Computed values

Pd5PbSn [R3m, #160] by DFT-LDA -> electronic density of states near the Fermi level (within about 0.2 eV) 0.565 states/eV per atom
MnZn3 [R-3m, #166] by DFT-LDA (remark: not the ground state) -> electronic density of states near the Fermi level (within about 0.2 eV) 0.743 states/eV per atom, Fermi velocity averaged over the Fermi surface 3.314 10⁵ m/s, spin polarization near the Fermi level 11.96 %, maximum site-projected spin moment 1.484 μB; vs lab value: MnZn3 (α): ordered moment = 2.5 μB (for Mn, neutron diffraction)
ZrSnSe4, sheet by DFT (PBE) -> electronic density of states near the Fermi level (within about 0.2 eV) 0.204 states/eV per atom, average in-plane Young's modulus of the sheet 44.77 N/m
Mn2Ag4GaSn [R-3m, #166] by WC -> electronic density of states near the Fermi level (within about 0.2 eV) 0.327 states/eV per atom, spin polarization near the Fermi level -20.01 %, maximum site-projected spin moment 4.051 μB
cubic CrN by revPBE (remark: not the ground state) -> electronic density of states near the Fermi level (within about 0.2 eV) 1.024 states/eV per atom, Fermi velocity averaged over the Fermi surface 2.137 10⁵ m/s, spin polarization near the Fermi level 75.30 %, G_Hill 113.0 GPa, polycrystalline Young's modulus (Hill) 285.7 GPa, elastic stiffness constant C11 368.3 GPa; vs lab value: Young's modulus = 400 GPa (B1-NaCl); CrN (Fm-3m): C11 = 540 GPa (film, X-ray diffraction strain analysis of a polycrystalline coating)
LaTi2BiO6 [R32, #155] by SCAN -> electronic density of states near the Fermi level (within about 0.2 eV) 0.392 states/eV per atom
ZrSe2 [Fm-3m, #225] by DFT (PBEsol) (remark: doubtful) -> electronic density of states near the Fermi level (within about 0.2 eV) 0.522 states/eV per atom
rutile RuO2, uniaxial strain ε = +0.5% along [001] by optB88-vdW -> electronic density of states near the Fermi level (within about 0.2 eV) 0.544 states/eV per atom, strain energy 0.228 meV atom⁻¹, uniaxial stress σ (positive in tension) 1.844 GPa